DFT results

1. Zr2AgAuZn2 (P-6m2, no. 187), under 5 GPa pressure: DFT-PBEsol frequency of the lowest Γ-point optical mode (negative values denote imaginary frequencies) 87.15 cm^-1
2. Ta3NbW2Zn2 (I4mm): DFT-PBEsol DOS near EF (about ±0.4 eV) 0.496 states/eV per atom, arithmetic mean of the Voigt and Reuss shear moduli 95.65 GPa, Young's modulus E in the Hill approximation 248.8 GPa, frequency of the highest optical mode at Γ in the computed cell 231.8 cm^-1, E_mix (ref. Nb2WZn and Ta2WZn, both P4/mmm) 0.184 meV atom⁻¹, ν (Hill average) 0.301
3. CoAuNi (I4mm, no. 107): DFT (r2SCAN) (remark: without LO-TO splitting) highest optical phonon frequency at Γ 263 cm^-1
4. calcium pyroniobate (C2/m, no. 12): DFT (r2SCAN) ΔEf -3.2 eV/atom [experimental value: Ca2Nb2O7 (P21): formation enthalpy = -3346 kJ/mol (298.15 K)]
5. KNa2SbSeS3 (Cm, no. 8): DFT-PBEsol (remark: doubtful) electron band mass 0.87 m₀
6. CsBaCO3F (P-6m2, no. 187): vdW-DF2 (remark: doubtful) directional harmonic mean hole mass ⟨1/mh*⟩⁻¹ 4.359 m₀
7. K2LiAgThO4 (Cm, no. 8): r²SCAN+D4 electron band mass 0.80 m₀
8. LiO (P-62m), +3% uniaxial strain along [1-100]: DFT (r2SCAN) volume 8 Å³/atom [experimental value: unstrained LiO (P63/mmc): volume = 8.37 Å³/atom (diffraction)]